According to LDA, a 2D sheet of Bi₂Te₃ (bismuth telluride) has an ionization energy of 5.59 eV.

According to PBE+U, Cs₂Fe₂As₂O₉ [P1̄] has a ΔEf of -1.88 eV atom⁻¹.

According to vdW-DF-C09, MnSbTe₃ [C2/m] (remark: doubtful) has a DOS within ~0.2 eV of EF of 0.337 states/eV per atom.

According to r²SCAN, β-GeTe has an average volume per atom of 26.6 A^3/atom. Experimentally, GeTe (Fm-3m) has a volume of 27.16 Å³/atom (diffraction).

At the PBE level, Pd2GeBi [Cm] (at 2.5 GPa) shows an average volume per atom of 19.0 A^3/atom.

At the PBEsol level, Cr3MnGaAl [P4mm] shows an average volume per atom of 11.9 A^3/atom.

At the PBE level, K2NiF4-type Ba₂ZrO₄ (uniaxial strain ∥ [110]: +3%) shows a calculated E_gap of 3.01 eV.

According to PET-OMat-S (machine-learned potential), Sc₂Ni₂SnS (scandium nickel tin sulfide) [R3m] has an average volume per atom of 17.6 A^3/atom.

At the PBE+D4 level, InAl3N4 [P3m1] shows a harmonic mean of the directional hole effective masses of 0.708 mₑ.

At the PBE level, CSi₂ [C2/m] shows a volumetric mass density of 2.817 g/cm³, an average distance from each atom to its closest neighbor of 1.819 Å, an a of 11.28 Å, a b-axis lattice constant of 3.233 Å, a cell length c of 4.891 Å and an interaxial angle β in the conventional cell of 115.7 deg.

According to PBE, Ga5Al3N8 [Cm] has an a of 11.02 Å, a b-axis lattice constant of 6.368 Å, a cell length c of 5.168 Å, a volumetric mass density of 4.960 g/cm³, an average distance from each atom to its closest neighbor of 1.921 Å and an interaxial angle β in the conventional cell of 90.04 deg.

According to PBE, ordered CsBa₁.₅Sr₁.₅ [R3m] (uniaxial strain ∥ [0001]: +2%) has a mean transverse strain ε_trans of -0.203 %.

According to PBEsol, ordered AlP₀.₄As₀.₆ [I4̄m2] (uniaxial strain ∥ [100]: -1%) has a strain energy Es of 0.806 meV atom⁻¹ and a σ_uniaxial (tensile > 0) of -1.143 GPa.

According to PBE, MoGeSi [P21/m] has an average volume per atom of 15.1 A^3/atom.

At the PBEsol level, CoNiGeSi [Pmmm] (at 6 GPa) shows a longest Ge–X distance (X = first-shell neighbor) of 2.439 Å and a relative volume change of -2.837 %.

At the optB88-vdW level, ordered Cs₀.₅Rb₀.₅Cl₀.₅I₀.₅ [P4mm] shows a compression modulus of 11 GPa.